SevenNet-l3i5 (machine-learned potential) predicts that tetragonal TlAlH4 (space group I4/mcm) has a formation energy of 0.12 eV per atom.
r²SCAN gives orthorhombic Al4P3As (space group Amm2) (+2.4% uniaxial strain along [010]) a volume of 21.4 Å3/atom.
HSEsol gives rhombohedral Ge3Si (space group R-3m) (+1.5% biaxial strain in the (0001) plane) (remark: doubtful: the step to a band edge, which was taken from another method's bands, may not hold here) a calculated bandgap of 0.53 eV.
GGA-PBE predicts that rhombohedral Sc8AlInN10 (space group R-3m) (at 3 GPa) has a change in cell volume of -1.452 %.
LAK predicts that a nanosheet of molybdenum diselenide (MoSe2) has an ionisation energy of 5.56 eV.
As measured, MgTb4Ni (F-43m) has a = 13.621 Å (X-ray diffraction). GGA-PBE predicts that cubic MgTb4Ni (space group F-43m) has an a-axis length of 13.64 Å.
In the lab, Li3Sb (Fm-3m) shows a volume of 17.64 Å³/atom (diffraction). LDA predicts that tetragonal lithium antimonide (Li3Sb) (space group P4/mmm) has a volume of 17.4 Å3/atom.
SevenNet-0 (machine-learned potential) gives Y2Zr3Al3 (space group Amm2) a B0 of 67 GPa.
GGA-PBEsol predicts that orthorhombic AgCuCoSn (space group Pmm2) (+1.5% shear strain between [010] and [100]) has an average nearest-neighbor distance of 2.618 Å, a shortest Ag–X distance (X in the first shell) of 2.721 Å and a longest Ag–X distance (X = first-shell neighbor) of 2.962 Å.
PET-OMat-S (machine-learned potential) predicts that monoclinic MoCrC2S2 (space group P2/m) has a formation energy of 0.52 eV per atom.
GGA-PBEsol predicts that hexagonal ZrW4C5 (space group P-6m2) has a formation energy of -0.18 eV per atom.
LDA gives orthorhombic Sn2AsBr (space group Amm2) (at 2 GPa) a mean carrier speed at the Fermi energy of 5.047 10⁵ m/s.
CHGNet 0.3.0 (machine-learned potential) predicts that hexagonal CoCu (space group P-6m2) (-1% uniaxial strain along [11-20]) has a ΔE vs. the undeformed cell of 0.431 meV/atom and a σ (uniaxial, tension positive) of -1.252 GPa.
GFN1-xTB (tight binding) predicts that trigonal GaAl2PAs2 (space group P3m1) (-1% biaxial strain in the (0001) plane) has a volume of 21.8 Å3/atom.
GGA-PBE gives Hf2SSe2Te (space group P3m1) (P3m1 order with 30% unlike pairs) (remark: doubtful: it includes the strain energy of another functional's geometry) a ΔE relative to the P3m1 ordered structure (20% unlike pairs) of -4.317 meV/atom.
PET-OMat-S+D3(BJ) (machine-learned potential) predicts that triclinic YInGeSiO7 (space group P1) (+1% biaxial strain in the (001) plane) has a ΔE vs. the undeformed cell of 1.565 meV/atom and a half-trace of the in-plane stress tensor (compression negative) of 1.873 GPa.
PET-MAD-S 1.6 (machine-learned potential) gives monoclinic HfZr2TiO8 (space group Cm) (at 8 GPa) a volume of 13.0 Å3/atom.
When unstrained RuO2 (P42/mnm) is measured, the volume is 10.45 Å³/atom (diffraction). PET-MAD-S 1.6 (machine-learned potential) predicts that rutile ruthenium dioxide (-2.4% biaxial strain in the (001) plane) has a volume of 10.1 Å3/atom.
PBE0@PBE predicts that CdZnIn4O8 (space group F-43m) has a calculated smallest valence-to-conduction band gap at the same k-point of 3.440 eV.
SevenNet-l3i5 (machine-learned potential) gives tetragonal Sn2Al (space group I4/mmm) (-3% uniaxial strain along [110]) a ΔE vs. the undeformed cell of 0.648 meV/atom and a σ (uniaxial, tension positive) of -0.269 GPa.
In experiments on ZrS2 (phase not stated), the density is 3.87 g/cm³ (hexagonal). PBE+D3(BJ) predicts that ZrS2 (space group Pa-3) has a D_calc of 4.161 g cm⁻³, an average nearest-neighbor distance of 2.571 Å, an a-axis length of 6.283 Å and a minimum nearest-neighbour distance for Zr of 2.571 Å.
LDA predicts that cubic hafnium nitride (HfN) (space group F-43m) (remark: doubtful: it includes the strain energy of another functional's geometry) has a structural energy difference relative to the P63/mmc form of 372.3 meV/atom.
GFN1-xTB (tight binding) predicts that In3GaN4 (space group Pm) has a volume of 16.1 Å3/atom.
GGA-PBE gives rhombohedral Ag2HCl (space group R-3m) a directionally averaged hole effective mass (harmonic mean) of 0.118 m₀.